Calculated properties

According to HSE06, LiGaSeS in Pna21 has a computed Eg of 3.70 eV.

According to r2SCAN+U, HgAlCrF5 in C2/c, no. 15 has a computed Eg of 1.88 eV.

At the HSE06 level, SrHgF4 in Pmc21, no. 26 shows a computed Eg of 4.32 eV.

At the GW (G0W0@r2SCAN) level, NaHSO4·H2O in Cc, no. 9 (start: r²SCAN) shows a computed Eg of 9.69 eV.

According to HSE06, CsOCN in Ima2, no. 46 has a computed Eg of 5.99 eV.

At the PBE level, TiCl3 in C2/m, no. 12 shows a computed Eg of 0.05 eV.

At the r2SCAN+D4 level, monoclinic As2Se3 in P21/c, no. 14 shows a computed Eg of 1.59 eV. In the lab, As2Se3 (P21/c) shows an optical gap of 2.0 eV (monoclinic, single crystal, 10 K, direct-transition fit to absorption edge).

At the HSE06 level, ZnGaAsTe in R3m, no. 160 shows a computed Eg of 0.79 eV.

According to r2SCANh, chalcopyrite ZnSnP2 in I-42d, no. 122 has a computed Eg of 1.80 eV. When it is measured, the band gap is 1.45 eV (298 K).

According to r2SCAN+U, Li4Fe5(PO4)6 in Pc, no. 7 has a computed Eg of 1.47 eV.

According to HSE06, TlLuSe2 in Fd-3m has a computed Eg of 1.78 eV.

At the HSE06 level, BaO2 in P63/mmc, no. 194 shows a computed Eg of 4.43 eV.

At the r2SCAN level, LiMgPdAs in P4/nmm, no. 129 (ISPIN = 1) shows a computed Eg of 0.00 eV.

At the an optimally tuned hybrid with spin-orbit coupling level, Ga2AsP in P3m1 shows a computed Eg of 1.62 eV. In experiments on GaP0.5As0.5 (alloy, F-43m), the band gap is 2.05 eV.

At the HSE06 level, RaTe2 in C2/c, no. 15 shows a computed Eg of 0.98 eV.

According to r2SCAN, TiRe2O6 in C2/m, no. 12 has a computed Eg of 0.61 eV.

According to HSE06, tetragonal chalcocite (Cu2S) has a computed Eg of 1.78 eV. Measurements on Cu2S (phase not stated) find a band gap of 1.2 eV (0 K).

According to HSE06, NaScBe4P4 in P-3m1, no. 164 has a computed Eg of 0.07 eV.

At the r2SCAN level, KLiS in P213 shows a computed Eg of 3.31 eV.

At the G0W0 with spin-orbit coupling level, Tl6SI4 in P4/mnc, no. 128 shows a computed Eg of 2.36 eV. As measured, it has a band gap of 2.04 eV (direct).

At the r2SCAN level, AuBe5 in F-43m, no. 216 shows a computed Eg of 0.00 eV.

At the DD-r2SCANH with spin-orbit coupling level, Cs2BaCaCl6 in Fm-3m, no. 225 shows a computed Eg of 8.43 eV.

According to HSEsol, Cs2PbSnI6 in Fm-3m has a computed Eg of 1.06 eV. Measurements on Cs2PbSnI6 (alloy, Pnma) find a band gap of 1.35 eV (film, optical absorption onset).

At the HSE06 level, β-ZnC2O4 shows a computed Eg of 5.23 eV.

At the HSE06 level, RbInBr4 in I41/a shows a computed Eg of 4.02 eV.

According to an optimally tuned hybrid, LiBeN in Pnma has a computed Eg of 3.63 eV.

At the r2SCAN+rVV10 level, MnNb2S4 in Pnnm, no. 58 shows a computed Eg of 0.38 eV.

At the PBE level, GdNi in Pm-3m, no. 221 shows a computed Eg of 0.00 eV.

According to r2SCAN, Ti6InPb in P4/mmm has a computed Eg of 0.00 eV.

At the HSE06 level, SrCa2H4Te in P3m1, no. 156 shows a computed Eg of 1.22 eV.

According to PBE, LaIr2AlSi in P4/nmm, no. 129 has a computed Eg of 0.00 eV.

According to r2SCAN, NiTeO3 in Pnma, no. 62 has a computed Eg of 2.17 eV.